Computed values

crystal	space group	system	lab value	functional	remark	result
ThCr2Si2-type KNi2Se2	I4/mmm	at 1.5 GPa	KNi2Se2 (I4/mmm) at ambient pressure: band gap 0 eV (metallic, no gap)	DFT-PBE	-	calculated band gap Eg 0.0 eV
Mo4Se5S3	Cm	+1% uniaxial strain along [010]	-	LAK	-	harmonic average of the effective mass of holes over crystal directions 0.823 m₀
MnBaSb2	I4/mmm	-1.5% [110] uniaxial strain	MnBaSb2 (I4/mmm): ordered moment 3.95 μB (for Mn, at 4 K, by neutron diffraction, on a single crystal)	DFT-r2SCAN	-	maximum local spin moment 4.145 μ_B; E(ε) − E(0) 1.298 meV atom⁻¹; σ (uniaxial, tension positive) -0.967 GPa
ZnLa	Pm-3m	-	-	PET-OMat-S (machine-learned potential)	-	bulk modulus 44 GPa
GaAl2Sb3	P3m1	-	-	DFT-PBE	without LO-TO splitting	maximum zone-center phonon frequency (no LO-TO splitting) 316 cm-1
Ti2SiGe	Pmmm	-	-	DFT (LDA)	-	lowest q = 0 optical phonon frequency ν_opt (minus sign if imaginary) 82.99 cm-1
wurtzite SiGe	P63mc	-1.2% uniaxial strain along [11-20]	-	DFT-PBEsol	-	E(ε) − E(0) 1.510 meV atom⁻¹; σ (uniaxial, tension positive) -1.856 GPa
CdCaAsI	Pmm2	-	-	PET-MAD-S 1.6 (machine-learned potential)	-	formation energy from the elements -0.9 eV atom⁻¹
HfZr2Ta3N6	Pmm2	-0.5% biaxial strain in the (010) plane	-	DFT-PBE	-	calculated band gap Eg 0.0 eV
B2 PdZr	-	-	-	WC	-	near-Fermi-level density of states (DOS, window half-width ≈ 0.2 eV) 1.173 states/eV per atom; Fermi velocity averaged over the Fermi surface 4.846 10⁵ m/s
VS2	P-3m1	-	highest zone-centre phonon 390 cm⁻¹ (powder, 5 K, far-infrared absorption in a CsI pellet)	DFT (LDA)	without LO-TO splitting	maximum zone-center phonon frequency (no LO-TO splitting) 451 cm-1
Sn8HgAu	C222	-0.8% [100] uniaxial strain	-	vdW-DF2	-	volume 32 Å3/atom
K2Zn6O7	P42/mnm	-	-	mBJ	doubtful	harmonic average of the effective mass of holes over crystal directions 2.069 m₀
MoWCr2N4	Pmm2	biaxially strained by -1.5% in the (001) plane	-	DFT-PBEsol	-	lattice parameter a 2.755 Å; unit-cell parameter b 5.340 Å; length of lattice vector c 4.819 Å; density 10.30 g/cc; mean distance to the closest neighbouring atom 2.068 Å; smallest first-neighbour distance of nitrogen 2.058 Å
wurtzite AlP	P63mc	-2.4% biaxial strain in the (11-20) plane	unstrained AlP (zinc blende, F-43m): band gap 2.43 eV (298 K)	GW (G0W0 from LDA)	-	calculated band gap Eg 2.3 eV
GeSi2N4	Pm	+1.5% shear strain between [010] and [100]	-	HSE06@PBE	-	calculated band gap Eg 5.0 eV
rhombohedral perovskite AlBiO3	-	-	-	DFT-PBE	-	volume 11 Å3/atom
AlGaNi8Y2	Cmmm	biaxially strained by -0.5% in the (010) plane	-	DFT (LDA)	-	calculated band gap Eg 0.0 eV
Pt7IrSi8	Pm	-	-	PET-OMat-S (machine-learned potential)	-	formation energy from the elements -0.7 eV atom⁻¹
HfS2	P4_2/nmc	-	HfS2 (P-3m1): band gap 1.9 eV	HSE06@PBE	-	calculated band gap Eg 1.6 eV
Hg3Cd3SSe5	P3m1	-	-	WC	-	formation energy from the elements -0.4 eV atom⁻¹
Cu5Ni	C2/m	-	-	DFT-PBE	-	near-Fermi-level density of states (DOS, window half-width ≈ 0.2 eV) 0.413 states/eV per atom
ordered W0.25Mo0.75Se2	Pmm2	-	-	rev-vdW-DF2	-	formation energy from the elements -0.7 eV atom⁻¹
AlScYN3	Imm2	-	-	DFT-PBEsol	without LO-TO splitting	maximum zone-center phonon frequency (no LO-TO splitting) 604 cm-1